compound & space group & functional & remark & computed band gap [eV] & lab value \\
\hline
gold manganese antimonide AuMnSb & No. 129 & DFT-HSE06 & not the ground state & 0.00 & - \\
PbSnO3 & C2/m & DFT-HSE06 & - & 2.86 & PbSnO3 (Fd-3m): band gap = 2.8 eV (powder, UV-vis diffuse reflectance) \\